- Ti2ZnN (P63/mmc), (10-10) surface, 7.8 Å film: DFT-PBEsol workfunction 3.98 eV
- CuPd14Ta (P4/mmm, no. 123), neutral Cu-on-Pd antisite (site 5 of 5), 32 atoms per supercell, pure elements as reference: DFT-PBEsol formation enthalpy 0.04 eV
- AgMnO2 (C2/m, no. 12), (100) surface, 10.7 Å slab: DFT-HSE06 (remark: not the ground state) surface energy per unit area 0.27 J m-2
- Ga2Mg4N (I41/amd, no. 141), (110) surface, 6.0 Å slab: DFT-r2SCAN mean density of states in a window of roughly ±0.2 eV centred on E_F 0.328 states/eV per atom
- Al2AsGaN2 (P1, no. 1), neutral Cu interstitial defect, supercell size: 24 atoms: r²SCAN+SOC mean density of states in a window of roughly ±0.4 eV centred on E_F 0.112 states/eV per atom
- HfZrSn2Se8 (P-3m1), As substituting for Se (site 2 of 4), 1 in 24: vdW-DF2 (remark: doubtful) substitutional energy 1.37 eV
- Hg4MgSTe4 (I-4m2, no. 119), (100) surface, 6.8 Å slab: DFT-HSE06 calculated band-gap energy 1.33 eV
- Ag2MnS4Sn (I-42m, no. 121), substitutional Pb impurity at the Sn site, sublattice concentration 1/4: AM05 (remark: doubtful: it includes the strain energy of another functional's geometry) substitutional energy 0.54 eV
- Mg3O6W (R-3, no. 148): PET-OMat-S (machine-learned potential) elastic constant C44 73.37 GPa, Hill-averaged Poisson ratio 0.287
- B2PbSe4 (I422, no. 97): HISS+SOC calculated band-gap energy 1.82 eV
- NiTa4V (Amm2, no. 38): DFT (LDA) mean density of states in a window of roughly ±0.4 eV centred on E_F 1.104 states/eV per atom
- GaSiSr (P-6m2, no. 187), (11-20) surface, 16.6 Å slab: DFT-r2SCAN surface energy per unit area 0.83 J m-2
- epsilon-indium(II) selenide, sheet, N = 3 layers: HSE06@PBE calculated lowest direct bandgap 1.457 eV; vs experiment: InSe (P-6m2): optical gap = 2.84 eV (film, 1 layer, 300 K, photoluminescence)
- AlCdCuTe3 (Cm, no. 8), (010) surface, 8.7 Å slab: HISS E_vac − E_CBM 3.41 eV
- LaSi3Sr (Cmcm, no. 63), (100) surface, 9.0 Å slab: optB88-vdW (remark: doubtful: it includes the strain energy of another functional's geometry) surface energy per unit area 1.26 J m-2
- Ag4CuIn (P3m1, no. 156): HSE12 mean density of states in a window of roughly ±0.2 eV centred on E_F 0.220 states/eV per atom
- Mg4Au2In (R-3m), neutral Mg interstitial, 28-atom cell: DFT-PBEsol mean density of states in a window of roughly ±0.4 eV centred on E_F 0.314 states/eV per atom
- CoCu3 (P-6m2, no. 187): DFT-HSE06 (remark: doubtful: it includes the strain energy of another functional's geometry) E_form 0.05 eV atom⁻¹
- GaNi2Si (P4/mmm, no. 123): MACE-MPA-0 (machine-learned potential) G_H 32.20 GPa, E_VRH 90.25 GPa, elastic constant C11 183.6 GPa, elastic constant C12 144.0 GPa, elastic constant C13 141.3 GPa, elastic constant C33 159.6 GPa
- Al5As2P2Sb (R3m, no. 160), (11-20) surface, 8.0 Å slab: DFT-HSE06 average nearest-neighbor distance ⟨d_NN⟩ 2.398 angstrom, vertical distance between the film's topmost and bottommost nuclei 7.284 angstrom, shortest interatomic distance 2.317 angstrom
- Bi2FeZr6 (P31m, no. 157), neutral Zr-on-Bi antisite, supercell size: 27 atoms: r²SCAN+SOC mean density of states in a window of roughly ±0.4 eV centred on E_F 0.972 states/eV per atom
- BaPb3, (0001) film, thickness ≈ 14 Å, Sb substituted for the outermost Pb: r²SCAN+rVV10 workfunction 3.45 eV
- FeTa (Pm-3m, no. 221), (110) surface, 4.3 Å slab: PET-OMat-S (machine-learned potential) surface energy per unit area 2.19 J m-2
- S2SeY4 (R-3m, no. 166), (11-20) surface, 3.8 Å slab: DFT-r2SCAN workfunction 2.87 eV